K2MoO4 (P-1), Rb substituting for K (site 2 of 2), 1 in 8 | PBEsol | theoretical width of the largest electronic gap close to EF 4.313 eV | theoretical energy of the lowest unoccupied state relative to the highest occupied state 4.313 eV
InGa2SbBi2 (P3m1, No. 156), neutral bismuth vacancy (VBi) (next to 3 Ga and 1 In), 24-atom supercell, elemental reference states | LAK (remark: doubtful: it includes the strain energy of another functional's geometry) | defect formation energy 1.82 eV
HfMoN2 (P-6m2, No. 187), carbon incorporated on the nitrogen sublattice (CN), C doping level: 12.5% | PBE | electronic density of states near the Fermi level (within about 0.4 eV) 0.543 states/eV per atom
hcp yttrium (10-11) surface, 5.4-Å-thick slab | PBEsol | theoretical E_gap 0.00 eV [lab value: bulk Y (α, P63/mmc): band gap = 0 eV (a metal, no gap)]
ordered TiSi0.5Ge0.5 (100) surface (C2/m, No. 12), 11.1-Å-thick slab | PBE | vacuum work function 3.66 eV
1T-PtSe2 (P-3m1), Cr substituting for Pt, under +1.5% of biaxial strain in the (0001) plane, 1 in 9 | rev-vdW-DF2 | electronic density of states near the Fermi level (within about 0.4 eV) 0.258 states/eV per atom | spin polarization near the Fermi level 4.73 % | net spin magnetisation per cell 2.891 Bohr magnetons | maximum site-projected spin moment 2.768 Bohr magnetons
Fe3Al2Si3 (P-1, No. 2), arsenic incorporated on the silicon sublattice (AsSi) (11-fold site), 1-in-12 replacement | PBEsol | substitution energy 1.23 eV
rhombohedral chromium trichloride, cobalt incorporated on the chromium sublattice (CoCr), 1-in-8 replacement | rVV10 | lattice constant a 5.962 Å | cell length c 17.13 Å | mean dopant–neighbour distance over the 6 closest atoms 2.286 Å | change in average atomic volume -0.976 %
FeNi (Pm-3m) | PBEsol | electronic density of states near the Fermi level (within about 0.4 eV) 1.502 states/eV per atom | spin polarization near the Fermi level -77.86 % | maximum site-projected spin moment 2.701 Bohr magnetons [lab value: Fe0.5Ni0.5 (alloy, Fm-3m): ordered moment = 2.6 μB (for Fe, neutron diffraction and magnetometry)]
α-aluminum trifluoride (R-3c, No. 167) | rVV10 | theoretical E_gap 7.55 eV [lab value: band gap = 11.0 eV (approximate value)]
ordered MoS1.5Se0.5 (P3m1, No. 156), arsenic incorporated on the sulfur sublattice (AsS) (site 1 of 3), 1-in-12 replacement | PET-OMAD-S+D3(BJ) (machine-learned potential) | substitution energy 1.62 eV
Al6PN2As3 (P31m, No. 157), neutral aluminum-on-arsenic antisite (AlAs), 36-atom supercell, elemental reference states | PBE | defect formation energy 2.55 eV
calcium pernitride (I4/mmm, No. 139) | PBE | electronic density of states near the Fermi level (within about 0.4 eV) 0.473 states/eV per atom
Li4Fe4P2SbAs (I4mm) | PBE | total magnetic moment per atom 0.07 Bohr magnetons per atom
sinoite (disilicon dinitride oxide) | MACE-MPA-0+D3(BJ) (machine-learned potential) | atomic volume 11.9 Å³/atom [lab value: volume = 11.70 Å³/atom (diffraction)]
gamma-molybdenum monocarbide (P-6m2, No. 187) | r²SCAN | atomic volume 10.3 Å³/atom
Fe2CoPd (110) surface (P4/mmm, No. 123), 7.8-Å-thick slab | PBE | total magnetic moment per atom 1.97 Bohr magnetons per atom
Co2NiCu (Pmm2, No. 25) | EAM (force field) | K0 165 GPa
GeCSi10 (Cm, No. 8) | PBE | HV (empirical estimate) 10.32 GPa | vL (polycrystal) 8.302 km/s | S-wave velocity of the polycrystalline material 5.027 km/s | elastic Debye temperature θD 623.1 K
ordered AlP0.25As0.5Sb0.25 (11-20) surface (R3m, No. 160), 8.2-Å-thick slab | PBE | valence band maximum below the vacuum level 5.16 eV
aluminium (001) surface, 16.1-Å-thick slab | PBE | surface energy γ 0.94 J/m^2 [lab value: Al (Fm-3m): mean surface energy = 1.08 J/m² (solid at melting point)]
SnPt2SSe5 (Cm), sheet, 1 layer | PBE+D3(BJ) (remark: doubtful) | electron affinity χ 4.56 eV
rock-salt aluminium arsenide, zinc incorporated on the aluminum sublattice (ZnAl), Zn doping level: 12.5% | PBEsol (remark: doubtful: the k-mesh, or the interpolation on it, may be too coarse) | electronic density of states near the Fermi level (within about 0.4 eV) 0.405 states/eV per atom
Na3AgSb4Se7S (Cm, No. 8) | PET-OMat-S (machine-learned potential) | K0 19 GPa